Ga₂AlN₃ (#186); optB88-vdW; hole effective mass m_h* harmonically averaged over directions 0.547 m_e
Cd2Zn3SeTe4 (R3m); Stillinger-Weber (force field); atomic volume 29.3 Å3/atom
Na2PdI6 (I4/mmm); r²SCAN (remark: doubtful: the gap is so narrow that the bands may be inverted); hole effective mass m_h* harmonically averaged over directions 0.908 m_e
WMoS2Se2 (P-6m2), +1.5% uniaxial strain along [1-100], other dimensions held; PBE+D3(BJ); computed smallest direct gap 1.053 eV [observed: WMoS2Se2 (alloy, P63/mmc): optical gap 1.74 eV (nanostructure, UV-Vis absorbance)]